r2SCAN gives rhombohedral ordered AlP0.5As0.5 in R3m an average volume per atom of 22 A^3/atom. PW91 predicts that hexagonal ZrWC2 in P-6m2 has an average volume per atom of 11 A^3/atom. PET-OMAD-S (machine-learned potential) predicts that bcc zirconium has an average volume per atom of 22 A^3/atom. In the lab, it shows a volume of 23.72 Å³/atom (diffraction). r2SCAN gives trigonal Li2F in P-3m1 an average volume per atom of 12 A^3/atom. revPBE+D3(BJ) predicts that rutile GeO2 in P42/mnm (started as rutile) has an average volume per atom of 10 A^3/atom. Experiment gives GeO2 (P42/mnm) a volume of 9.26 Å³/atom (diffraction). PBE predicts that Ru2AlSi in P4/mmm (1 + 1 superlattice) has an average volume per atom of 13 A^3/atom. revPBE predicts that 2H-silicon carbide in P63mc (under uniaxial strain of -1.2% in the [0001] direction) has an average volume per atom of 11 A^3/atom. In experiments on unstrained SiC (P63mc), the volume is 10.34 Å³/atom (diffraction). PBE predicts that gallium-I (under uniaxial strain of +1% in the [100] direction) has an average volume per atom of 21 A^3/atom. In the lab, unstrained Ga (Cmce) shows a volume of 19.59 Å³/atom (diffraction). optB88-vdW gives hexagonal boron nitride (BN) in P-6m2 an average volume per atom of 9 A^3/atom. Experimentally, BN (F-43m) has a volume of 5.91 Å³/atom (diffraction). PBEsol predicts that defect chalcopyrite zinc indium selenide has an average volume per atom of 26 A^3/atom. As measured, it has a volume of 26.60 Å³/atom (diffraction). Stillinger-Weber (force field) predicts that rhombohedral ordered ZnS0.5Te0.5 in R3m has an average volume per atom of 24 A^3/atom. PBE predicts that CsCl-type PdCa has an average volume per atom of 22 A^3/atom. PET-OMAD-S (machine-learned potential) predicts that cubic Li2AuSn in F-43m has an average volume per atom of 17 A^3/atom. In experiments on it, the volume is 16.68 Å³/atom (diffraction). PBE+D3(BJ) gives B1 magnesia an average volume per atom of 9 A^3/atom. Measurements on MgO (Fm-3m) find a volume of 9.33 Å³/atom (diffraction). LDA gives Ga4SbP3 in P-43m an average volume per atom of 22 A^3/atom. PBE gives ZrTiGe2 in R-3m an average volume per atom of 19 A^3/atom.